DFT results

compound, symmetry, functional, result, measured
CsNbN2, #122, r²SCANh, calculated least direct gap 2.74 eV; density 5.01 g/cm³; energy above competing phases -251 meV/atom, -
MgCrO3, #7, r²SCAN+U+rVV10, calculated least direct gap 0.53 eV, -
Cs2TlInF6, #225, PBE0, calculated least direct gap 6.73 eV; density 5.33 g/cm³; energy above competing phases -10 meV/atom, -
K3SbO4, #13, HSE06 hybrid DFT, calculated least direct gap 3.82 eV; density 3.85 g/cm³; energy above competing phases 52 meV/atom, -
AuTaN2, R-3m, HSE06 hybrid DFT, calculated least direct gap 0.94 eV, -
SrHgO2, #166, HSE06 hybrid DFT, calculated least direct gap 4.26 eV; density 6.52 g/cm³; energy above competing phases -193 meV/atom, -
glaserite-type K3YbV2O8, -, r2SCAN meta-GGA, calculated least direct gap 1.06 eV, -
TlAg2PS4, #121, r²SCANh, calculated least direct gap 2.89 eV; density 5.27 g/cm³; energy above competing phases -7 meV/atom, -
tin(IV) iodate, #2, HSE06 hybrid DFT, calculated least direct gap 4.39 eV, band gap = 3.96 eV
lithium molybdate, #82, HSE06 hybrid DFT, calculated least direct gap 6.03 eV; density 3.05 g/cm³; energy above competing phases 55 meV/atom, Li2MoO4 (R-3): density = 3.03 g/cm³ (single crystal)
zinc nitrate, #148, HSE06 hybrid DFT, calculated least direct gap 5.19 eV, -
GaO(OH), I41md, HSE06 hybrid DFT, calculated least direct gap 4.83 eV, "GaO(OH) (Pnma): band gap = 4.9 eV (nanostructure, UV-vis absorption)"
Ga4SiTe4, #82, HSE06 hybrid DFT, calculated least direct gap 1.93 eV, -
Mg3N2, P-3m1, r²SCANh, calculated least direct gap 3.01 eV; density 2.96 g/cm³; energy above competing phases 133 meV/atom, "Mg3N2 (anti-bixbyite, Ia-3): band gap = 2.8 eV; Mg3N2 (body-centred cubic, Ia-3): density = 2.71 g/cm³"
Ra3N2(CN2)2, #12, r2SCAN meta-GGA, calculated least direct gap 1.12 eV, -
orthorhombic distrontium silicide, -, r²SCAN+rVV10, calculated least direct gap 0.60 eV, -
lithium orthothiosilicate, #121, r²SCANh, calculated least direct gap 5.18 eV; density 1.74 g/cm³; energy above competing phases 54 meV/atom, "Li4SiS4 (orthorhombic, Pnma): density = 1.864 g/cm³ (calculated from X-ray cell)"
brucite (magnesium hydroxide), -, r²SCAN+D3, calculated least direct gap 5.35 eV, -
sodium azide, #140, HSE06 hybrid DFT, calculated least direct gap 4.95 eV, -
Cs2Au2ICl5, I4mm, HSE06 hybrid DFT, calculated least direct gap 1.33 eV, -
Ar4CsKTe, #160, HSE06 hybrid DFT, calculated least direct gap 2.43 eV, -
InTe2O5F, #20, HSE06 hybrid DFT, calculated least direct gap 4.80 eV, -
BiGaO3, Cm, HSE06 hybrid DFT, calculated least direct gap 3.90 eV, -
Ca3O(OH)4, #164, HSE06 hybrid DFT, calculated least direct gap 5.62 eV, -